DFT results

| formula | symmetry | case | method | remark | calculated band gap Eg [eV] | experiment |
|---|---|---|---|---|---|---|
| RbAuBr4 | C2/c | - | r2SCAN+rVV10 | - | 1.65 | - |
| monoclinic Y4N2SeS2 | C2/m | - | hybrid DFT (HSE06) | - | 2.27 | - |
| tetragonal MnCaAs | P4/nmm | - | DFT (PBE) | - | 0.00 | - |
| cubic SnIrTiLi | F-43m | - | DFT (r2SCAN) | - | 1.21 | - |
| tetragonal ZnMn2Sr2P2O2 | I4/mmm | - | DFT (r2SCAN) | - | 0.87 | - |
| triclinic Tc3Sm2Ca3O12 | P-1 | - | hybrid DFT (HSE06) | 4f levels left out | 1.73 | - |
| monoclinic HfSr2GeO6 | C2/m | start: r²SCAN | GW (G₀W₀@r2SCAN) | - | 7.23 | - |
| tetragonal La2O6S | I-42m | - | hybrid DFT (HSE06) | - | 6.73 | La2O6S (monoclinic, C2/c): band gap = 5.3 eV |
| rhombohedral YCs3F6 | R-3 | - | DD-r2SCANH with spin-orbit coupling | - | 11.42 | - |
| hexagonal IrV3Nb2 | P63/mmc | - | DFT (r2SCAN) | - | 0.00 | - |
| trigonal HgSb2O6 | P-31m | - | hybrid DFT (HSE06) | - | 2.17 | - |
| orthorhombic Fe2Sr6O9 | Cmmm | - | r2SCAN+U | - | 2.23 | - |
| rhombohedral SnBa3KSb | R3m | - | hybrid DFT (HSE06) | - | 0.84 | - |
| hexagonal Mg2La | P63/mmc | - | DFT (r2SCAN) | - | 0.00 | Mg2La (C15, Fd-3m): band gap = 0 eV (a metal, no gap) |
| NaTlTc2O8 | I-4 | - | hybrid DFT (HSE06) | - | 3.03 | - |
| CsIO2F4 | P-1 | - | hybrid DFT (HSE06) | - | 4.77 | - |
| orthorhombic HgBaSe2 | Pmc21 | - | DFT (r2SCAN) | - | 1.23 | band gap = 1.56 eV (optical diffuse reflectance spectroscopy) |
| monoclinic PaSe2Br | P21/m | - | hybrid DFT (HSE06) | - | 0.96 | - |
| BaLu2O4 | Fd-3m | - | DFT (r2SCAN) | - | 3.37 | - |
| tetragonal RuFeLaSi2 | I-4m2 | - | DFT (r2SCAN) | - | 0.00 | - |
| hexagonal Mo3W3Rb2Te6 | P-6 | - | TASK | - | 0.18 | - |
| NaTl2VSe4 | I-42m | - | hybrid DFT (HSE06) | - | 2.00 | - |
| trigonal HfH2P2O6 | P-3m1 | - | r2SCAN+rVV10 | - | 5.47 | - |
| pyrochlore Lu2Ge2O7 | Fd-3m | - | DFT (PBEsol) | - | 3.29 | - |
| monoclinic NO3Br | P21/m | - | hybrid DFT (HSE06) | - | 3.89 | - |
| orthorhombic PbRbI3 | Pnma | - | hybrid DFT (HSE06) | - | 3.18 | - |
| tetragonal Al3Cu2AsSe4 | I-4m2 | - | hybrid DFT (HSE06) | - | 1.82 | - |
| cubic InNaCs2H6 | Fm-3m | - | DD-r2SCANH with spin-orbit coupling | - | 3.36 | - |
| cubic Ga3ScP4 | P-43m | - | hybrid DFT (HSE06) | - | 2.19 | - |
| triclinic TiPO3F3 | P-1 | - | r2SCAN+rVV10 | - | 2.70 | - |
| BiSc3Te3 | P21/m | - | hybrid DFT (HSE06) | - | 0.11 | - |
| monoclinic CuPS4 | C2/c | - | DD-r2SCANH with spin-orbit coupling | - | 1.94 | - |